| Compound | Space group | System | Functional | Remark | Result | measured |
|---|---|---|---|---|---|---|
| MgCd₄SeTe₄ | Imm2 | - | PET-OMat-S (machine-learned potential) | - | atomic volume 34.4 Å3/atom | - |
| Rb₃AsSe₄ | I-43m | - | GGA-PBEsol | doubtful | average electronic part of the relative permittivity 4.595; orientationally averaged refractive index in the long-wavelength limit 2.144 | - |
| Cs₂KAt₃ | P-3m1 | - | LDA | - | formation energy per atom -1.57 eV atom⁻¹ | - |
| Al₄SiC₄ | P6₃mc | +0.75% uniaxial deformation along [11-20] | r2SCAN+D3(BJ)-ATM | - | atomic volume 11.2 Å3/atom | unstrained Al4SiC4 (P63mc): volume = 11.20 Å³/atom (298 K, diffraction) |
| Sc4PAsBi2 | P2/m | at 1.5 GPa | HSEsol+SOC | - | D(E) averaged from about 0.2 eV below to about 0.2 eV above EF 0.191 states/eV per atom | - |
| Ba₃As₂ (tribarium diarsenide) | P-3m1 | - | r²SCAN | - | formation energy per atom -1.32 eV atom⁻¹ | - |
| SrAg₂Au₂ | I4/mmm | - | sX-LDA | - | calculated VBM–CBM gap 0.00 eV | - |
| Mg₂Si₂P₃As | C2 | - | r²SCAN | - | atomic volume 21.4 Å3/atom | - |
| Cu₂CdSnSTe₃ | Cm | - | GGA-PBEsol | - | Debye temperature derived from elastic moduli 207.2 K | - |
| CoSi (cobalt monosilicide) | Pnma | - | r²SCAN | - | D(E) averaged from about 0.2 eV below to about 0.2 eV above EF 0.503 states/eV per atom | - |
| Pb₅Se₄Te | C2/m | +1.5% uniaxial deformation along [001] | HSE06 | - | unit-cell edge length a 14.62 Å; unit-cell edge length b 4.390 Å; c-axis length 10.98 Å; ρ_calc 8.048 g cm⁻³; average nearest-neighbor distance ⟨dNN⟩ 3.083 Å; minimum distance from Te to its nearest neighbors 3.201 Å | - |
| SnGe | P-6m2 | - | r²SCAN | without LO-TO splitting | highest-frequency Γ mode without LO–TO splitting 253 cm-1 | - |
| GeSiS₂Se₂ | C2 | - | r²SCAN | - | calculated VBM–CBM gap 2.16 eV | - |
| MnNi₂SnN | P4/mmm | - | PBEsol+SOC | - | calculated VBM–CBM gap 0.00 eV | - |
| Ge3C | Imm2 | - | HSE06 | without LO-TO splitting | highest-frequency Γ mode without LO–TO splitting 625 cm-1 | - |
| Eu₂FeH₆ | Fm-3m | -0.5% equibiaxial strain in (001) | GGA-PBEsol | without LO-TO splitting | highest-frequency Γ mode without LO–TO splitting 1599 cm-1 | - |
| GaAlP₂ | R3m | - | GGA-PBEsol | - | atomic volume 20.3 Å3/atom | - |
| BaCa₃Pb₈ | R32 | - | PET-MAD-S 1.6 (machine-learned potential) | without LO-TO splitting | highest-frequency Γ mode without LO–TO splitting 162 cm-1 | - |
| Mo2RuNi | I4/mmm | - | HSE06 | doubtful: it includes the strain energy of another functional's geometry | formation energy per atom 0.05 eV atom⁻¹ | - |
| In₂S₂Te | I4₁md | - | HSE06 | - | electron band mass 0.25 m_e | - |
| InGaBAlP₄ | Pm | -1.2% uniaxial deformation along [001] | MACE-MPA-0 (machine-learned potential) | - | atomic volume 19.7 Å3/atom | - |
| CaZnMg2O4 | Pmm2 | - | r²SCAN | - | average electronic part of the relative permittivity 3.663; orientationally averaged refractive index in the long-wavelength limit 1.914 | - |
| TiSSe | P63mc | on the lattice of SnSSe | LDA | doubtful: the gap is so narrow that the bands may be crossed or inverted | calculated smallest valence-to-conduction band gap at the same k-point 0.057 eV | - |
| Sr2TiSnO6 | I4/m | - | PBEsol+U+D3(BJ)-ATM | doubtful | birefringence (ne − no) 0.021 | - |
| Al₃NPAs | P3m1 | +2% uniaxial deformation along [1-100] | r²SCAN | without LO-TO splitting | highest-frequency Γ mode without LO–TO splitting 718 cm-1 | - |
| Ca₈N₂P₂TeSe | Amm2 | - | r²SCAN | doubtful: the cell and its end members may not have kept one structure | enthalpy of mixing ΔH_mix from the Cmcm end members Ca₄NPTe and Ca₄NPSe 2.690 meV per atom | - |
| RbNaAl2Si2 | P4mm | - | PET-OMat-S (machine-learned potential) | - | lowest zone-center optical phonon frequency (negative if imaginary) 66.28 cm-1 | - |
| NaCaSeCl | R3m | - | GGA-PBEsol | - | atomic volume 24.9 Å3/atom | - |
| LaPtSn | P-6m2 | -3.6% biaxial strain in the (11-20) plane | GGA-PBEsol | without LO-TO splitting | highest-frequency Γ mode without LO–TO splitting 185 cm-1 | - |
| TaWSi₂ | Amm2 | - | LDA | - | formation energy per atom -0.26 eV atom⁻¹ | - |
| Ni₈Sn | I4/mmm | - | r²SCAN | - | D(E) averaged from about 0.2 eV below to about 0.2 eV above EF 1.099 states/eV per atom; DOS spin polarization near EF -63.48 %; maximum site-projected spin moment 0.639 μ_B | - |
| BaSrBi₂O₂Se₃ | Cm | - | GGA-PBEsol | doubtful | average electronic part of the relative permittivity 9.611; orientationally averaged refractive index in the long-wavelength limit 3.100 | - |